* Ba2SiS4 (space group P21/m): DFT-HSE06 calculated minimum direct band gap 4.16 eV, calculated energy gap including spin-orbit interaction 4.12 eV
* CaMnTeO6 (space group P312): r²SCAN+U calculated minimum direct band gap 3.08 eV
* Sr3B2O6 (space group Pnnm): DFT-HSE06 calculated minimum direct band gap 5.30 eV, calculated energy gap including spin-orbit interaction 5.30 eV
* CaHfB2O6 (space group R-3): DFT-r2SCAN calculated minimum direct band gap 5.71 eV
* MoSc2O6 (space group P321): DFT-HSE06 calculated minimum direct band gap 3.79 eV, calculated energy gap including spin-orbit interaction 3.67 eV
* BeCu2GeSe4 (space group I-42m): DFT-HSE06 calculated minimum direct band gap 0.88 eV, mass density 5.33 g/cc, decomposition energy (negative if stable) 24 meV atom⁻¹
* Ta2Zn3O8 (space group C2/c): DFT-HSE06 calculated minimum direct band gap 5.46 eV, calculated energy gap including spin-orbit interaction 5.46 eV [measured: band gap = 4.5 eV (powder, UV-Vis diffuse reflectance)]
* RbZnScTe3 (space group Cmcm): DFT-HSE06 calculated minimum direct band gap 1.73 eV
* In4Te3 (space group Pnnm): DFT-HSE06 calculated minimum direct band gap 0.52 eV, calculated energy gap including spin-orbit interaction 0.47 eV [measured: band gap = 0.48 eV (In4Se3 type, orthorhombic, direct)]
* ordered Mg0.2Zn0.8O (space group P3m1): DFT-HSE06 calculated minimum direct band gap 2.74 eV [measured: Mg0.2Zn0.8O (alloy, Fm-3m): smallest direct gap = 4.73 eV (film, abstract says band gap)]
* LuCoO3 perovskite (space group Pnma): DFT-r2SCAN calculated minimum direct band gap 1.16 eV
* CoSbTe (space group P213): DFT-HSE06 calculated minimum direct band gap 0.90 eV, calculated energy gap including spin-orbit interaction 0.81 eV
* Rb2TiTeO6 (space group Fm-3m): DFT-HSE06 calculated minimum direct band gap 2.72 eV
* Mg3BN3 (space group P63cm): DFT-r2SCAN calculated minimum direct band gap 1.79 eV
* tetragonal TiMg2O4: DFT-HSE06 calculated minimum direct band gap 5.23 eV
* Zn2SiO4 (space group R-3): DFT-HSE06 calculated minimum direct band gap 4.78 eV, mass density 4.22 g/cc, decomposition energy (negative if stable) -42 meV atom⁻¹ [measured: band gap = 5.4 eV (willemite), density = 3.9 g/cm³ (willemite)]
* PdNa2O2 (space group Immm): DFT-HSE06 calculated minimum direct band gap 3.77 eV
* BiTbCaSrO6 (space group P-1): DFT-HSE06 (remark: 4f levels left out) calculated minimum direct band gap 3.95 eV
* MnNaF4 (space group P21/c): DFT-HSE06 calculated minimum direct band gap 3.91 eV
* InScS3 (space group I41/amd): DFT-HSE06 calculated minimum direct band gap 2.44 eV
* Sr6BiAlB6O18 (space group R-3): DFT-HSE06 calculated minimum direct band gap 5.59 eV, calculated energy gap including spin-orbit interaction 4.48 eV
* TiGdNaO4 (space group Pbcm): r²SCAN+U calculated minimum direct band gap 3.22 eV, calculated energy gap including spin-orbit interaction 3.21 eV
* SiSe (space group Cmc21): DFT-HSE06 calculated minimum direct band gap 1.06 eV
* příbramite (CuSbSe2): DFT-HSE06 calculated minimum direct band gap 1.28 eV, calculated energy gap including spin-orbit interaction 1.15 eV [measured: optical gap = 1.05 eV]
* Bi3AsSe3 (space group P21/m): DFT-HSE06 calculated minimum direct band gap 0.85 eV, calculated energy gap including spin-orbit interaction 0.26 eV
* Zr3GeO8 (space group I-42m): DFT-HSE06 calculated minimum direct band gap 5.93 eV
* Cd3SiO5 (space group P4/nmm): DFT-HSE06 calculated minimum direct band gap 2.55 eV, calculated energy gap including spin-orbit interaction 2.54 eV
* ZrAg4Te4 (space group P2/m): DFT-HSE06 calculated minimum direct band gap 0.31 eV, calculated energy gap including spin-orbit interaction 0.00 eV
* ordered GaSb0.75As0.25 (space group P-43m): DFT-HSE06 calculated minimum direct band gap 0.71 eV [measured: GaSb0.75As0.25 (alloy, F-43m): band gap = 0.68 eV (polycrystal, 300 K, optical)]
* NbCrI6 (space group P-31m): DFT-HSE06 calculated minimum direct band gap 1.02 eV, calculated energy gap including spin-orbit interaction 0.87 eV
* AuP2 (space group P21/c): DFT-HSE06 calculated minimum direct band gap 0.73 eV, calculated energy gap including spin-orbit interaction 0.51 eV
* Zn2MgSe3 (space group Cc): DFT-r2SCAN calculated minimum direct band gap 2.31 eV